We ran HSE06 on AlAs$_3$Ga$_2$InSb [Pmm2, #25] and found that its volume is 26 A^3/atom.
When Cl$_6$Fr$_2$Te [Fm$\bar{3}$m, #225] is calculated with LC-ωPBE, the volume is 34 A^3/atom.
We ran HSE06 on B2 barium monoselenide and found that its calculated bandgap is 2.1 eV. When BaSe (Fm-3m) is measured, the band gap is 3.6 eV.
We ran PBEsol on Al substituting for B (site 1 of 2) in Ta2CrB6 [P6/mmm] (1 in 24) and found that its ΔE$_{sub}$ is 4.6 eV.
We ran optB88-vdW on Sn on the Al site (Sn$_\text{Al}$) (site 1 of 2) in Mg-Zr-Al compound MgZr$_{12}$Al$_3$ [P4/mmm, #123] (1/6 substitution) (remark: doubtful: it includes the strain energy of another functional's geometry) and found that its ΔE$_{sub}$ is 0.1 eV.
We ran HSE06 on a (010)-oriented surface of manganese rhodium phosphide (MnRhP) [Pnma, #62] (5.4 Å thin film) and found that its DOS within ~0.2 eV of E$_F$ is 0.453 states/eV per atom and its spin polarisation near the Fermi level is 12.15 %.
We ran r2SCAN on a (11$\bar{2}$0)-oriented surface of yttrium gold silicide (YAuSi) [P6$_3$mc, #186] (10.6 Å thin film) and found that its mean NN distance is 2.617 angstrom, its vertical distance between the film's topmost and bottommost nuclei is 8.825 angstrom and its shortest interatomic distance d$_{min}$ is 2.411 angstrom.
We ran BEEF-vdW on the Ir-Co-Al compound IrCo$_2$Al$_3$ [P4/mmm, #123] and found that its DOS within ~0.4 eV of E$_F$ is 0.363 states/eV per atom, its spin polarisation near the Fermi level is 16.04 % and its maximum local spin moment is 0.204 μB.
When the Rb-Cd-Zn-Sn compound Rb$_4$CdZnSn$_2$ [C2/m, #12] is calculated with HSE06, the calculated widest DOS gap near the Fermi level E$_F$ is 0.611 eV and the calculated energy gap between occupied and unoccupied states is 0.611 eV.
We ran PBEsol on a (001) film of Pd8Al (about 8 Å thick, with Ga for the outermost Al) and found that its mean NN distance is 2.655 angstrom, its vertical height h between the lowest and highest atoms is 5.728 angstrom and its distance from a substituted site to the nearest host atom in the film is 2.631 angstrom.
We ran mBEEF on the neutral Ag self-interstitial (Ag$_\text{i}$) in silver vanadium selenide (Ag$_3$VSe$_4$) [P$\bar{4}$3m, #215] (supercell size: 32 atoms, reference: pure elements) (remark: doubtful: it includes the strain energy of another functional's geometry) and found that its formation energy E$_f$ is 0.7 eV.
When calcium silver bismuth antimonide (Ca$_4$Ag$_{16}$Bi$_3$Sb) [P$\bar{4}$3m, #215] is calculated with PBEsol, the VRH shear modulus G is 27.60 GPa, the isotropic Young's modulus in the Voigt–Reuss–Hill (VRH) scheme is 74.30 GPa, the maximum zone-centre vibrational frequency of the computational cell is 218.2 cm⁻¹, the excess enthalpy over a mechanical mixture of F$\bar{4}$3m CaAg$_4$Bi and F$\bar{4}$3m CaAg$_4$Sb is -0.620 meV atom⁻¹, the VRH Poisson's ratio is 0.346 and the polycrystalline P-wave velocity is 3.639 km/s.
When the (10-10) surface of Co3Ni3Cu [P63/m] (11.3 Å film) is calculated with HSE06 (remark: doubtful: the cells may be in different spin or electronic states, so their differences needn't come from the stated change), the DOS within ~0.2 eV of E$_F$ is 0.210 states/eV per atom, the spin polarisation near the Fermi level is -5.17 % and the maximum local spin moment is 2.209 μB.
When a sheet of MgI2 [R-3m] (2 layers) is calculated with rVV10, the hole effective mass m$_h$* harmonically averaged over directions is 0.779 mₑ.
We ran PBEsol on ordered NbW$_{0.2}$Mo$_{0.8}$ (101) [P4/mmm, #123] (6.3 Å thin film) and found that its surface energy γ is 3.4 J/m2.
When Al7P3As4 [R3m] is calculated with HSE06, the calculated widest DOS gap near the Fermi level E$_F$ is 2.040 eV and the calculated energy gap between occupied and unoccupied states is 2.040 eV.
We ran PBEsol on a neutral Ga antisite on the Zr site (Ga$_\text{Zr}$) in Zr-Nb-Ga compound ZrNbGa [P4/nmm, #129] (supercell size: 24 atoms, reference: pure elements) and found that its formation energy E$_f$ is 1.9 eV.
We ran MS0 on the Nb-Zn-Ga compound NbZn$_2$Ga [P4/mmm, #123] and found that its DOS within ~0.4 eV of E$_F$ is 0.215 states/eV per atom.
We ran HSE06 on a (100)-oriented surface of Fe-Pt-Ni compound FePt$_2$Ni [I$\bar{4}$m2, #119] (5.6 Å thin film) and found that its DOS within ~0.2 eV of E$_F$ is 0.335 states/eV per atom and its maximum local spin moment is 3.649 μB.
When barium strontium magnesium silicide (BaSrMg$_2$Si$_2$) [P4mm, #99] is calculated with PBEsol, the DOS within ~0.4 eV of E$_F$ is 0.170 states/eV per atom.
When vanadium on the Hf site (4-fold site) in hafnium titanium carbide (Hf$_2$Ti$_6$C$_5$) [Cm, #8] (1/4 substitution) is calculated with r2SCAN+SOC, the DOS within ~0.4 eV of E$_F$ is 0.461 states/eV per atom.
When a neutral Ca vacancy (V$_\text{Ca}$) (site 1 of 2) in Ca-Pt-Ga compound Ca$_3$Pt$_4$Ga$_4$ [I$\bar{4}$2m, #121] (33-atom simulation cell) is calculated with vdW-DF3-opt2, the DOS within ~0.4 eV of E$_F$ is 0.399 states/eV per atom.
We ran PBEsol0 on AlAs$_5$Ga$_6$Sb$_2$ [I$\bar{4}$m2, #119] and found that its calculated widest DOS gap near the Fermi level E$_F$ is 1.513 eV and its calculated energy gap between occupied and unoccupied states is 1.513 eV.
We ran HSE06 on Au on the Pd site (Au$_\text{Pd}$) in α-PdTi (1/16 substitution) (remark: doubtful: the cells may differ in a second way, such as a distortion that only some of them made, so their differences needn't come from the stated change) and found that its DOS within ~0.4 eV of E$_F$ is 0.662 states/eV per atom.